Simulation summary

Crystal, Space group, Case, Method, Remark, Result, expt.
monoclinic lead sesquioxide (Pb₂O₃), #14, -, r2SCAN, -, lattice parameter a 7.605 Å; cell length b 5.683 Å; cell length c 7.870 Å; theoretical density 9.809 g cm⁻³; nearest-neighbor distance averaged over all atoms 2.188 Å; interaxial angle β in the conventional cell 113.0 °, density 10.05 g/cm³ (298 K)
C15 Mn₂Zr, -, -, PBEsol, -, magnetic moment per atom 0.46 μ_B/atom, -
Ca3CdF8, Cmmm, -3% uniaxial strain along [001], PBE, -, strain energy E_s 3.641 meV/atom; uniaxial stress (tension positive) -2.588 GPa, -
fluorite-type silica, #225, -, MACE-MPA-0 (machine-learned potential), -, relative energy E_rel (reference: P1 structure) 1119 meV/atom, -
LiOH, R3m, -, PBE0, -, computed direct band gap 7.511 eV, -
monoclinic Bi₃SbSe₃Te₃, #8, -, GFN1-xTB (tight binding), -, mean atomic volume 27.8 Å3/atom, -
monoclinic MgO₃Zn₂, #8, -, rigid-ion Morse (force field), -, "E_rel (reference: Cmc21 ordering, 56% unlike pairs) 0.661 meV/atom", -
tetragonal GaSn, #119, -, optB88-vdW, -, N(E) within ~0.2 eV of E_F 0.574 states/eV per atom; Fermi velocity averaged over the Fermi surface 10.27 10⁵ m/s, -
trigonal B₂NP, #156, uniaxial strain ∥ [0001]: +1%, PW91, -, computed direct band gap 0.905 eV, -
tetragonal ordered Cd₀.₅Hg₀.₅O, #123, uniaxial strain ∥ [100]: +2.25%, PBEsol, -, mean atomic volume 13.7 Å3/atom, unstrained Cd0.5Hg0.5O (C2/m): volume 15.04 Å³/atom (diffraction)
fcc iron, #225, -, PBEsol, not the ground state, magnetic moment per atom 0.87 μ_B/atom, "Fe (fcc, Fm-3m): saturation moment per atom 2.5 μB (film, metastable fcc, epitaxial, high-spin, lattice constant 3.65 A)"
hexagonal ordered In₀.₇₅Al₀.₂₅, #187, -, revPBE, -, N(E) within ~0.2 eV of E_F 0.470 states/eV per atom, -
cubic zinc sulfide, -, -1% biaxial strain parallel to (111), PBE, -, lattice parameter a 5.420 Å; theoretical density 4.066 g cm⁻³; nearest-neighbor distance averaged over all atoms 2.344 Å; shortest S–X distance (X in the first shell) 2.344 Å; longest S bond length in the first coordination shell 2.354 Å; strain along the (111) plane normal 0.605 %, "unstrained ZnS (sphalerite, F-43m): density 4 g/cm³ (natural, 1.18 wt% Fe); unstrained ZnS (zinc blende, F-43m): a = 5.43 Å"
rhombohedral Mo₂N₅Ti₃, #166, -, PET-OMat-S (machine-learned potential), -, lowest zone-center optical phonon frequency (negative if imaginary) 94.92 cm^-1, -
nickel oxide (NiO), -, "atomically thin sheet, -0.75% in-plane biaxial strain", rigid-ion Morse (force field), -, "strain energy E_s 2.502 meV/atom; average in-plane stress σ_2D (+ tensile, − compressive) -1.359 N/m", -
rhombohedral ordered Cd₀.₈Hg₀.₂Te, #160, -, r²SCAN+rVV10, doubtful: it includes the strain energy of another functional's geometry, heat of formation -0.44 eV atom⁻¹, -